DFT results

compound; space group; case; method; remark; V/N [Å³/atom]; measured
chalcopyrite cadmium germanium phosphide; I4̄2d; under uniaxial strain of -1% in the [001] direction; r2SCAN meta-GGA; -; 22; unstrained CdGeP2 (I-42d): volume 22.15 Å³/atom (diffraction)
YHTe2; P21/m; -; vdW-DF2; -; 33; -
chalcopyrite-type CuPN₂; -; under uniaxial strain of -2.4% in the [001] direction; PET-OMat-S+D3(BJ) (machine-learned potential); -; 9; -
orthorhombic Y-Zr-Ag compound YZrAg₂; Amm2; -; HISS; -; 23; -
tetragonal Ca-Y-Pt compound CaYPt₂; P4/mmm; under uniaxial strain of +1.5% in the [001] direction; PET-OMat-S (machine-learned potential); -; 22; -
CaF2-type cobalt disilicide; -; under uniaxial strain of -2% in the [111] direction; DFT (PBEsol); -; 12; unstrained CoSi2 (Fm-3m): volume 12.87 Å³/atom (diffraction)
monoclinic strontium zirconium tin oxide (Sr₂ZrSnO₆); Pm; -; HSE06 hybrid DFT; -; 18; -
rhombohedral cadmium manganese selenide (Cd₃MnSe₄); R3m; -; AM05; not the ground state; 28; -